FeSi (Pm-3m)
functional: r2SCAN meta-GGA
remark: without LO-TO splitting
highest zone-center phonon frequency: 340 cm⁻¹
measured: FeSi (cubic B20, P213): highest zone-centre phonon = 436 cm⁻¹ (Raman scattering)

Ca2HfZrSbP3 (Pm, #6), under biaxial strain of -0.5% in the (001) plane
functional: r2SCAN meta-GGA
remark: without LO-TO splitting
highest zone-center phonon frequency: 317 cm⁻¹

AlGaSe5 (I-4, #82), at 2 GPa
functional: r2SCAN meta-GGA
remark: without LO-TO splitting
highest zone-center phonon frequency: 390 cm⁻¹

ZrRh3 (Pm-3m), on the lattice of TiRh3
functional: vdW-DF3-opt2
remark: without LO-TO splitting
highest zone-center phonon frequency: 264 cm⁻¹